Simulation summary

Calculations on tetragonal Fe2OF4 (I4/mmm, no. 139) with r2SCAN+U yield a volume per atom of 18 Å³/atom.
With r²SCAN, we obtain for tetragonal U5BN4 (I4/m, no. 87) a volume per atom of 15 Å³/atom.
Experiment gives AgAlO2 (P63/mmc) a volume of 11.09 Å³/atom (diffraction). With r²SCAN, we obtain for 2H delafossite AgAlO2 a volume per atom of 11 Å³/atom.
With r²SCAN, we obtain for orthorhombic CaMgRh4B4 (F222, no. 22) a volume per atom of 14 Å³/atom.